Experimentally, GaAs (P63mc) has a = 3.989, c = 6.564 Å (powder). Experimentally, GaAs (zincblende, F-43m) has a density of 5.32 g/cm³ (300 K). wurtzite GaAs (P6<sub>3</sub>mc, hexagonal) was studied in DFT-PBE, where its density equals 5.067 g/cm³, its mean distance to the nearest neighbour equals 2.485 Å, its lattice constant a equals 4.050 Å, its lattice constant c equals 6.675 Å and its shortest distance from Ga to another atom equals 2.485 Å. Within rev-vdW-DF2, SnReTe4 (P-6m2) is found to have a lattice constant a of 3.688 Å, a lattice constant c of 14.43 Å, a density of 7.965 g/cm³ and a mean distance to the nearest neighbour of 2.905 Å. cubic LiPbTiH<sub>6</sub> (F-43m, cubic) was studied in AM05 (remark: doubtful), where its spin polarisation near the Fermi level equals 44.66 %. When AlN (F-43m) is measured, the smallest direct gap is 5.93 eV (film, spectroscopic ellipsometry). Within PBE0+D4, 3C-AlN is found to have a calculated smallest direct gap of 6.066 eV. monoclinic YGaO<sub>3</sub> (C2/m, monoclinic) was studied in DFT-PBEsol, where its energy relative to the Pnma structure equals 148.1 meV/atom. Within WC, strontium hafnium ruthenium oxide (Sr2HfRuO6) (I4/m, tetragonal) is found to have a formation energy of -2.89 eV per atom. PbAlS2F (P4/mmm) was studied in PBE+D3 (remark: doubtful), where its lowest optical phonon at the zone centre (negative if imaginary) equals 25.03 cm⁻¹. Within vdW-DF-cx, AuBNBr (P3m1) is found to have a mean Fermi velocity of 2.004 10⁵ m/s. rhombohedral CdZnSeTe (R3m, rhombohedral) (+1.5% uniaxial strain along [1-100]) was studied in DFT-PBEsol (remark: without LO-TO splitting), where its highest zone-center phonon equals 206 cm⁻¹. HfVW (Imma) was studied in DFT-PBEsol, where its density of states within about 0.2 eV of the Fermi level equals 1.224 states/eV per atom. Within DFT-PBE, orthorhombic YbScSi<sub>2</sub> (Amm2, orthorhombic) (-0.75% biaxial strain in the (100) plane) (remark: doubtful) is found to have a density of states within about 0.2 eV of the Fermi level of 0.595 states/eV per atom, a mean Fermi velocity of 3.405 10⁵ m/s and an energy relative to the unstrained cell of 1.247 meV/atom. Within PBE+D3(BJ), tetragonal ZnPb<sub>3</sub>O<sub>4</sub> (P4mm, tetragonal) (-0.5% uniaxial strain along [100]) is found to have a lattice constant c of 9.105 Å, a density of 8.487 g/cm³, a mean distance to the nearest neighbour of 2.224 Å, a shortest distance from O to its first shell of neighbours of 2.033 Å, a longest distance from O to its first shell of neighbours of 2.357 Å and a mean transverse strain of 0.253 %. Within DFT-PBE, tetragonal TaWTe<sub>8</sub> (P422, tetragonal) (-1.5% uniaxial strain along [001]) is found to have a density of states within about 0.2 eV of the Fermi level of 0.409 states/eV per atom, an energy relative to the unstrained cell of 2.193 meV/atom and a uniaxial stress, positive in tension of -1.371 GPa. In experiments on Zn3MoN4 (Pmn21), the volume is 12.33 Å³/atom (295 K, diffraction). Zn3MoN4 (Pm) was studied in WC, where its volume equals 12.4 Å³ per atom. hexagonal PdSe (P6<sub>3</sub>/mmc, hexagonal) (-1% uniaxial strain along [0001]) was studied in DFT-PBE, where its mean Fermi velocity equals 4.476 10⁵ m/s, its energy relative to the unstrained cell equals 0.574 meV/atom and its uniaxial stress, positive in tension equals -1.016 GPa. Within revPBE, tetragonal Ca<sub>2</sub>Ni<sub>6</sub>P<sub>5</sub> (I4/mmm, tetragonal) (at 2 GPa) is found to have a density of states within about 0.4 eV of the Fermi level of 0.546 states/eV per atom.